Cs2MnP2Se6 [#14]
functional: HSE
computed E_gap: 2.69 eV
expt.: band gap 2.19 eV (powder, 295 K, diffuse reflectance)